DFT results

According to HSE06, the (100) surface plane of ordered In2S1.5Se1.5 (C2, #5) (14.7-Å-thick slab) has a calculated lowest direct band-gap energy E_dir of 1.174 eV.
According to rVV10, a sheet of PtSe2Br2 (C2/m) (2 layers) has a calculated lowest direct band-gap energy E_dir of 0.942 eV.
According to HSE06, Pb4SnSeTe4 (I4mm, #107) has a calculated lowest direct band-gap energy E_dir of 0.611 eV.
In experiments on GeO2 (rutile, P42/mnm), the band gap is 4.68 eV (10 K, optical absorption). At the HISS level, GeO2 (C2/m) shows a calculated lowest direct band-gap energy E_dir of 5.662 eV.
At the r2SCAN+D3(BJ) level, a 2D sheet of HfSTe (P3m1, #156) (3 ML) (remark: doubtful: the gap is so narrow that the bands may be crossed or inverted) shows a calculated lowest direct band-gap energy E_dir of 0.803 eV.
At the r²SCAN level, ordered Zr0.5Ti0.5NiGe (R3m, #160) shows a calculated lowest direct band-gap energy E_dir of 1.158 eV.
At the HSE03 level, the (111) surface plane of PdTl2Cl6 (Fm-3m, #225) (11.2-Å-thick slab) shows a calculated lowest direct band-gap energy E_dir of 2.263 eV.
According to PBEsol, the (100) surface of Zn2GaPN4 (I-4) (11.1 Å film) has a calculated lowest direct band-gap energy E_dir of 0.825 eV.
According to HSE06, the (100) surface plane of CdHg2STe2 (Imm2, #44) (8.9-Å-thick slab) has a calculated lowest direct band-gap energy E_dir of 1.209 eV.
According to HISS, BeCN2 (I-4m2, #119) has a calculated lowest direct band-gap energy E_dir of 6.245 eV.
At the HISS level, the (11-20) surface plane of Hf2N2Se (P63/mmc, #194) (5.4-Å-thick slab) shows a calculated lowest direct band-gap energy E_dir of 2.651 eV.
According to r²SCAN, the (11-20) surface plane of ordered Hg0.4Zn0.6Se0.6Te0.4 (R3m, #160) (8.5-Å-thick slab) has a calculated lowest direct band-gap energy E_dir of 1.444 eV.